{"formula": "rhombohedral F3NaTl2", "sg": "R3m, rhombohedral", "xc": "r2SCAN+rVV10", "theoretical energy band gap [eV]": 3.50}
{"formula": "zircon-type O4SmV", "xc": "HSE06", "remark": "4f levels left out", "theoretical energy band gap [eV]": 4.51}
{"formula": "rhombohedral Ba2GeO12Sr2Ti3", "sg": "R-3m, rhombohedral", "xc": "DD-RSH-CAM with spin-orbit coupling", "theoretical energy band gap [eV]": 4.63}
{"formula": "CsTaF6", "sg": "R-3", "xc": "HSE06", "theoretical energy band gap [eV]": 8.69}
{"formula": "rhombohedral B2MgO4", "sg": "R-3, rhombohedral", "xc": "HSE06", "theoretical energy band gap [eV]": 7.95}
{"formula": "orthorhombic SnTe4Zr", "sg": "Cmc21, orthorhombic", "xc": "r2SCAN+rVV10", "theoretical energy band gap [eV]": 0.35}
{"formula": "orthorhombic BrHgI", "sg": "Pmmn, orthorhombic", "experiment": "BrHgI (alloy, Cmc21): band gap 2.7 eV (approximate absorption edge from UV-vis diffuse reflectance)", "xc": "HSE06", "theoretical energy band gap [eV]": 2.00}
{"formula": "orthorhombic CdO3SrZn", "sg": "Cmcm, orthorhombic", "xc": "HSE06", "theoretical energy band gap [eV]": 2.78}
{"formula": "demicheleite-(Cl) (BiClS)", "sg": "Pnma, orthorhombic", "experiment": "band gap 1.89 eV (experimental value quoted from Springer Materials)", "xc": "HSE06", "theoretical energy band gap [eV]": 2.56}
{"formula": "tetragonal CaN2Ti", "sg": "P4/nmm, tetragonal", "xc": "r²SCAN", "theoretical energy band gap [eV]": 1.18}
{"formula": "orthorhombic KNaNb2O6", "sg": "Pmc21, orthorhombic", "xc": "GW (G0W0 from r2SCAN)", "theoretical energy band gap [eV]": 3.79}
{"formula": "tetragonal CaF4Pd", "sg": "I41/a, tetragonal", "xc": "HSE06", "theoretical energy band gap [eV]": 3.30}
{"formula": "Li5Cu2Si2", "sg": "P-3m1", "xc": "r²SCAN", "theoretical energy band gap [eV]": 0.00}
{"formula": "monoclinic TaTe3", "sg": "P21/m, monoclinic", "xc": "optB86b-vdW", "theoretical energy band gap [eV]": 0.00}
{"formula": "trigonal Ag2I2TeZn", "sg": "P3m1, trigonal", "xc": "DD-RSH-CAM with spin-orbit coupling", "theoretical energy band gap [eV]": 2.64}
{"formula": "Pb2Sc2O5", "sg": "Pbam", "xc": "HSE06", "theoretical energy band gap [eV]": 2.55}
{"formula": "trigonal As4Ba3Sb2Th3", "sg": "P-3m1, trigonal", "xc": "HSE06", "theoretical energy band gap [eV]": 0.16}
{"formula": "cubic N8PbSn5", "sg": "F-43m, cubic", "xc": "HSE06", "theoretical energy band gap [eV]": 1.00}
{"formula": "Ge2SeS", "sg": "R3m", "experiment": "Ge2SeS (alloy, Pnma): band gap 1.38 eV (polarised absorption and photoreflectance)", "xc": "HSE06", "theoretical energy band gap [eV]": 0.64}
{"formula": "cubic AuCu3I4", "sg": "P-43m, cubic", "xc": "r2SCAN+D4", "theoretical energy band gap [eV]": 1.09}
{"formula": "LiCl", "sg": "Pnma", "experiment": "LiCl (Fm-3m): band gap 9.33 eV", "xc": "r²SCAN", "theoretical energy band gap [eV]": 6.63}
{"formula": "tetragonal AuCsSe2", "sg": "P4/mbm, tetragonal", "xc": "r²SCAN", "theoretical energy band gap [eV]": 1.11}
{"formula": "tetragonal Ga2GeN4Zn", "sg": "P-42m, tetragonal", "experiment": "Ga2GeN4Zn (alloy, P63mc): band gap 3.02 eV", "xc": "HSE06", "theoretical energy band gap [eV]": 2.68}
{"formula": "tetragonal AsInO4", "sg": "I-4, tetragonal", "xc": "HSE06", "theoretical energy band gap [eV]": 4.78}
{"formula": "orthorhombic B2NbO6Rb", "sg": "Pmn21, orthorhombic", "xc": "HSE06", "theoretical energy band gap [eV]": 4.84}
{"formula": "monoclinic LiP2SbSe6", "sg": "Pc, monoclinic", "xc": "r2SCANh", "theoretical energy band gap [eV]": 1.99}
{"formula": "monoclinic BiBr6Cs3", "xc": "HSE06", "theoretical energy band gap [eV]": 3.98}
{"formula": "trigonal InSbSe", "sg": "P3m1, trigonal", "xc": "r2SCAN+rVV10", "theoretical energy band gap [eV]": 0.12}
{"formula": "BeGeF4", "sg": "P21", "xc": "r²SCAN", "theoretical energy band gap [eV]": 5.58}
{"formula": "rhombohedral Cs2H2Pd3Pt", "sg": "R-3m, rhombohedral", "xc": "r²SCAN", "theoretical energy band gap [eV]": 0.70}
{"formula": "tetragonal Al2SiZr", "sg": "I4/mmm, tetragonal", "xc": "r²SCAN", "theoretical energy band gap [eV]": 0.00}
{"formula": "tetragonal O4ThTi", "sg": "I41/a, tetragonal", "xc": "r²SCAN", "theoretical energy band gap [eV]": 4.19}